When Mg2BeHgZn2TeS5 (space group P1, No. 1) is calculated with DFT-r2SCAN, the ε∞ (isotropic average) is 5.631 and the mean long-wavelength refractive index is 2.373.
When CaRhO6Cl (space group P312) is calculated with DFT-PBEsol (remark: doubtful: two programs disagree under PBEsol), the ε∞ (isotropic average) is 10.50 and the mean long-wavelength refractive index is 3.241.
We ran DFT-r2SCAN on FrTl2NbSe2S2 (space group Fmm2, No. 42) and found that its ε∞ (isotropic average) is 5.656 and its mean long-wavelength refractive index is 2.378.
When Cd3Zn4S6Se (space group R3m, No. 160) is calculated with DFT-PBEsol (remark: doubtful), the ε∞ (isotropic average) is 6.481 and the mean long-wavelength refractive index is 2.546.
We ran DFT-PBEsol on GaAlS3 (space group Cc, No. 9) and found that its ε∞ (isotropic average) is 5.675 and its mean long-wavelength refractive index is 2.382.
We ran DFT-PBEsol on GaBr2I (space group P63/mmc) (-1% biaxial strain in the (11-20) plane) (remark: doubtful) and found that its ε∞ (isotropic average) is 5.395 and its mean long-wavelength refractive index is 2.323.
We ran DFT-PBEsol on Rb2TiBr4Cl2 (space group I4/mmm, No. 139) and found that its ε∞ (isotropic average) is 3.996 and its mean long-wavelength refractive index is 1.999.
We ran r²SCAN+D3(BJ) on Cu2B2STeSe2 (space group C2) and found that its ε∞ (isotropic average) is 9.322 and its mean long-wavelength refractive index is 3.053.
When Ba4P2ClBr (space group P2/m, No. 10) is calculated with DFT (LDA) (remark: doubtful), the ε∞ (isotropic average) is 5.870 and the mean long-wavelength refractive index is 2.423.
When Rb2In2As2O (space group C2/m, No. 12) is calculated with DFT-PBEsol (remark: doubtful), the ε∞ (isotropic average) is 7.660 and the mean long-wavelength refractive index is 2.768.
We ran HLE16 on orthorhombic cadmium diphosphide (uniaxial strain ε = -1% along [010]) and found that its ε∞ (isotropic average) is 7.162 and its mean long-wavelength refractive index is 2.676. Measurements on unstrained CdP2 (P43212) find a refractive index of 3.422 (single crystal, at 632.8 nm, in the basal plane, 293 K). Measurements on unstrained CdP2 (tetragonal) find an electronic permittivity of 8.1 (single crystal, in the basal plane, 300 K, infrared reflectivity oscillator fit).
When Mg2In2BrCl5 (space group I4/mmm, No. 139) is calculated with DFT-r2SCAN, the ε∞ (isotropic average) is 3.901, the mean long-wavelength refractive index is 1.975 and the extraordinary minus ordinary refractive index is -0.039.
We ran r²SCAN+D3(BJ)-ATM on Mg4SiGeO8 (space group I-4, No. 82) and found that its ε∞ (isotropic average) is 2.752, its mean long-wavelength refractive index is 1.659 and its extraordinary minus ordinary refractive index is -0.010.
When CuGaC4N4 (space group P-43m, No. 215) is calculated with r²SCAN+D3(BJ)-ATM, the ε∞ (isotropic average) is 2.796, the mean long-wavelength refractive index is 1.672 and the extraordinary minus ordinary refractive index is 0.000.
We ran DFT-PBEsol on Li2SnSe3 (space group Imm2, No. 44) (remark: doubtful) and found that its ε∞ (isotropic average) is 6.134 and its mean long-wavelength refractive index is 2.477.
When CaMgY4O8 (space group Amm2) is calculated with r²SCAN+D3(BJ), the ε∞ (isotropic average) is 3.854 and the mean long-wavelength refractive index is 1.963.